Simulation summary

When Hg1 Pb1 Se1 Te1 in P6_3mc ((0001) in-plane biaxial strain of +2.4%) is calculated with PBE+D3(BJ) (remark: doubtful), the ⟨ε_∞⟩ is 14.03 and the zero-frequency electronic refractive index (directional average) is 3.745.

When barium selenide (BaSe) in Fm-3m (at the lattice parameters of BaTe) is calculated with DFT-r2SCAN, the ⟨ε_∞⟩ is 4.437, the zero-frequency electronic refractive index (directional average) is 2.106 and the optical anisotropy Δn (n_e − n_o) is 0.000. Experimentally, unstrained BaSe (B1, Fm-3m) has a refractive index of 2.268 (at 589 nm). Experimentally, unstrained BaSe (rock-salt, Fm-3m) has an electronic permittivity of 4.97.

We ran DFT-PBE on Al2B3N4P in Imm2 (+3.38% shear strain between [001] and [100]) (remark: doubtful) and found that its ⟨ε_∞⟩ is 6.241 and its zero-frequency electronic refractive index (directional average) is 2.498.

We ran DFT-PBEsol on Bi1 Li6 Sb1 in R-3m ((0001) in-plane biaxial strain of +1%) (remark: doubtful) and found that its ⟨ε_∞⟩ is 11.36 and its zero-frequency electronic refractive index (directional average) is 3.371.

When KTaO3 in Pm-3m is calculated with DFT-PBEsol, the ⟨ε_∞⟩ is 5.553, the zero-frequency electronic refractive index (directional average) is 2.356 and the optical anisotropy Δn (n_e − n_o) is 0.000. When it is measured, the electronic permittivity is 4.3 (single crystal, infrared reflectivity) and the refractive index is 2.24 (cubic perovskite, single crystal, paraelectric phase).

We ran DFT-PBE on hafnium carbide (HfC) in P6_3mc ((0001) in-plane biaxial strain of -1%) (remark: doubtful) and found that its ⟨ε_∞⟩ is 13.90.

We ran DFT-PBEsol on B1 RbBr and found that its ⟨ε_∞⟩ is 2.587, its zero-frequency electronic refractive index (directional average) is 1.608 and its optical anisotropy Δn (n_e − n_o) is 0.000. Experiment gives it an electronic permittivity of 2.34 (square of refractive index) and a refractive index of 1.553 (powder, at 589 nm, grain immersion in white light).

When Ca2NH in P-3m1 (-3% uniaxial strain along [0001], other dimensions held) is calculated with DFT-PBE, the ⟨ε_∞⟩ is 5.617.

We ran DFT-PBEsol on hexagonal La2O3 in P-3m1 and found that its ⟨ε_∞⟩ is 4.805, its zero-frequency electronic refractive index (directional average) is 2.192 and its optical anisotropy Δn (n_e − n_o) is -0.026. Experimentally, La2O3 (P-3m1) has an electronic permittivity of 4 (refractive index squared) and a refractive index of 1.89 (at 2000 nm).

We ran DFT-PBEsol on alpha-PbO2-type SnO2 (remark: doubtful) and found that its ⟨ε_∞⟩ is 4.802 and its zero-frequency electronic refractive index (directional average) is 2.191. Experimentally, SnO2 (P42/mnm) has a refractive index of 2 (at 589 nm). Experimentally, SnO2 (rutile, P42/mnm) has an electronic permittivity of 4 (directional average).

We ran PBE+D3 on Br3 I1 Mg2 in P3m1 and found that its ⟨ε_∞⟩ is 3.735.

When Cd1 S2 Se1 Zn2 in I-4m2 (-1% axial strain in the [100] direction) is calculated with DFT-PBEsol (remark: doubtful), the ⟨ε_∞⟩ is 6.703 and the zero-frequency electronic refractive index (directional average) is 2.589.

We ran PBE+D3 on aluminum arsenide (AlAs) in F-43m (at the lattice parameters of AlP) and found that its ⟨ε_∞⟩ is 8.969, its zero-frequency electronic refractive index (directional average) is 2.995 and its optical anisotropy Δn (n_e − n_o) is 0.000. In the lab, unstrained AlAs (F-43m) shows a refractive index of 3.18 (near the band-gap wavelength). In the lab, unstrained AlAs (sphalerite, F-43m) shows an electronic permittivity of 8.16 (extrapolated to high frequency).

We ran DFT-PBE on sodium magnesium antimonide (NaMgSb) in P4/nmm ((001) in-plane biaxial strain of -1.2%) (remark: doubtful) and found that its ⟨ε_∞⟩ is 9.486 and its zero-frequency electronic refractive index (directional average) is 3.080.

We ran PBE+D3(BJ) on lithium indium oxide (LiInO2) in P4/nmm ((001) in-plane biaxial strain of +0.75%) (remark: doubtful) and found that its ⟨ε_∞⟩ is 4.614.

When gallium aluminum arsenide (GaAl2As3) in P3m1 is calculated with DFT-PBEsol (remark: doubtful), the ⟨ε_∞⟩ is 11.12 and the zero-frequency electronic refractive index (directional average) is 3.334.